Computed values

PBEsol gives Cu₃In₂AlO₆ (C2/m) (ε_[100] = +1%, uniaxial) an E_strain of 0.949 meV/atom and a uniaxial stress (+ tensile, − compressive) of 2.546 GPa.
r²SCAN predicts that a sheet of Ni₂SeTe (remark: doubtful) has a work function Φ of 5.24 eV.
MACE-MPA-0 (machine-learned potential) predicts that hexagonal HfB₂ (remark: without LO-TO splitting) has a highest Γ-point phonon frequency of 720 cm^-1.
PET-OMat-S (machine-learned potential) gives alpha-Ta₅Si₃ (I4/mcm) (-1.6% (001) biaxial strain) an E_strain of 11.20 meV/atom and a mean in-plane stress σ_∥ (positive = tensile) of -7.212 GPa.
PBEsol gives HfTiN₂ (P4/mmm) (+2% (001) biaxial strain) a (001) out-of-plane strain of -0.847 %.
r²SCAN gives Zr2Ir (I4/mcm) (+1% biaxial strain in the (001) plane) a unit-cell parameter a of 6.569 Å, a unit cell dimension c of 5.744 Å, a ρ of 10.04 g/cm3, an average nearest-neighbor distance ⟨d_NN⟩ of 2.820 Å, a d_min(Zr–first shell) of 2.820 Å and a maximum distance from Zr to its first-shell neighbors of 3.670 Å. Experiment gives unstrained Zr2Ir (C16, I4/mcm) a = 6.51, c = 5.62 Å.
PBE gives GeZn₃O₄ (P3m1) an electron effective mass of 0.24 m_e.
r²SCAN predicts that AgInSn₂ (P-6m2) (ε_[11-20] = -3%, uniaxial) has an average Poisson strain of 1.884 %.
SevenNet-l3i5 (machine-learned potential) gives B2 ScAg (Pm-3m) a K_0 of 70 GPa.
PBEsol predicts that ReTiMo₂Te₈ (Pmm2) (+2.25% shear, axes [100] and [010]) has a D(E) averaged from about 0.4 eV below to about 0.4 eV above E_F of 0.584 states/eV per atom.
PET-OMat-S (machine-learned potential) gives ε-Ag₃Sn (Pmmn) (ε_[100] = +1.5%, uniaxial) a cell volume per atom of 19.5 Å^3/atom. Experiment gives unstrained Ag3Sn (Pmmn) a volume of 18.49 Å³/atom (diffraction).
PBE predicts that TiNbO₄ (I-4m2) (ε_[100] = +1.5%, uniaxial) has a calculated band-gap energy of 0.00 eV.
LDA gives NbWAl₁₀ (P312) (-0.75% (0001) biaxial strain) (remark: doubtful) a D(E) averaged from about 0.4 eV below to about 0.4 eV above E_F of 0.301 states/eV per atom.
GFN1-xTB (tight binding) predicts that Nb₂WMoSe₈ (Imm2) (+3% biaxial strain parallel to (010), zero out-of-plane strain) has a D(E) averaged from about 0.4 eV below to about 0.4 eV above E_F of 0.538 states/eV per atom, an E_strain of 15.12 meV/atom and a mean in-plane stress σ_∥ (positive = tensile) of 4.046 GPa.
PET-OMAD-S (machine-learned potential) predicts that GaAlSb₂ (R3m) (+2.4% biaxial strain parallel to (0001), zero out-of-plane strain) has an E_strain of 11.95 meV/atom and a mean in-plane stress σ_∥ (positive = tensile) of 2.667 GPa.
WC gives CrMoN₂ (Cm) (remark: doubtful: it includes the strain energy of another functional's geometry) a ΔH_f of -0.59 eV/atom.
MACE-MPA-0 (machine-learned potential) predicts that Pb₂AlTaO₆ (P4/mmm) has a lowest optical phonon frequency at Γ (imaginary shown as negative) of -44.08 cm^-1.
MACE-MPA-0 (machine-learned potential) predicts that Ba3Hf2SnO9 (P-3m1) has a K_0 of 150 GPa.
SevenNet-l3i5 (machine-learned potential) predicts that Lu₂Ge₂O₅ (P-3m1) (remark: doubtful: it relaxed to a cell whose proportions differ from the given one's by over 8%) has a cell volume per atom of 14.3 Å^3/atom.
RPBE predicts that Pt (Fm-3m) has an elastic stiffness coefficient c44 of 65.36 GPa, a Poisson's ratio (Voigt–Reuss–Hill average) of 0.391, a speed of sound (longitudinal, polycrystalline) of 3.869 km/s, an aggregate shear-wave velocity V_S of 1.640 km/s and a θ_D from the mean sound velocity of 219.2 K. Experimentally, it has a C44 of 76.5 GPa (fcc), a Poisson's ratio of 0.39 (298 K, annealed), a longitudinal speed of sound of 3.96 km/s (298 K), a transverse speed of sound of 1.67 km/s (298 K) and a Debye temperature of 240 K (fcc).
MACE-MPA-0+D3(BJ) (machine-learned potential) predicts that KSbS₂ (R-3m) has a lowest optical phonon frequency at Γ (imaginary shown as negative) of 58.35 cm^-1.
PBE gives SrAl₄ (I4/mmm) (ε_[001] = +1.5%, uniaxial) an average Poisson strain of -0.407 %.
LDA gives PdPt₄Ni₃ (P4mm) (remark: doubtful: it includes the strain energy of another functional's geometry) a ΔH_f of -0.02 eV/atom.
r2SCAN+D3(BJ) gives PbSnP2 (R3m) a calculated smallest direct gap of 1.001 eV.